First-principles data

HISS+SOC run on Ga5PAsSb3 (Imm2), at 1 GPa finished: calculated smallest direct gap = 1.023 eV
GGA-PBEsol run on NiCuSn₄ (P4/mmm) (remark: without LO-TO splitting) finished: highest zone-center phonon frequency = 173 cm⁻¹
r²SCAN run on Zr2MoAg (P4/mmm) finished: resistivity at 300 K = 29.3 μΩ cm
HSE run on Ti₂Ga₃N₅ (Imm2) finished: volume = 11.7 Å³ per atom
r²SCAN run on Mg₃Zn₅O₈ (P3m1) finished: volume = 11.8 Å³ per atom
GGA-PBEsol run on BaMgAg (P6̄m2) finished: elastic constant C13 = 20.23 GPa, elastic constant C33 = 25.93 GPa, elastic constant C44 = 12.20 GPa, Drude plasma energy (mean over directions) = 4.230 eV, Drude plasma energy (in the basal plane) = 4.633 eV, Drude plasma energy (along c) = 3.279 eV
r²SCAN+SOC run on SrCa₂Au₃ (P4/mmm), at the lattice parameters of SrCa₂Zn₃ finished: density of states within about 0.2 eV of the Fermi level = 0.645 states/eV per atom
HSE run on Sc2O (P4/nmm) finished: formation energy = -1.96 eV per atom
r²SCAN run on HfTiS₄ (Pmn2₁) finished: volume = 22.1 Å³ per atom
vdW-DF2 run on MgTl2ZnF6 (Fm-3m) finished: volume = 15.0 Å³ per atom
r²SCAN run on YLaPdCu (F4̄3m), at the lattice parameters of YScPdCu finished: density of states within about 0.2 eV of the Fermi level = 0.683 states/eV per atom, mean Fermi velocity = 4.574 10⁵ m/s, Drude plasma energy (mean over directions) = 5.190 eV, resistivity times mean free path, ρλ (mean over directions) = 10.23 10⁻¹⁶ Ω m²
BEEF-vdW run on LaGeNO₂ (Imma) finished: formation energy = -1.80 eV per atom
MACE-MPA-0 (machine-learned potential) run on Hf₄PbGeAs₆ (I4̄2m) finished: formation energy = -0.60 eV per atom
GGA-PBEsol run on BaO₂ (Cmcm) (remark: without LO-TO splitting) finished: highest zone-center phonon frequency = 895 cm⁻¹ [measured: BaO2 (I4/mmm): highest zone-centre phonon = 843 cm⁻¹ (powder, Raman)]
rVV10 run on Pd₂S₂IBr₃ (Pm) finished: formation energy = -0.40 eV per atom
LDA run on InGa₂P₂As (I4̄m2), under 2 GPa finished: calculated band gap = 0.68 eV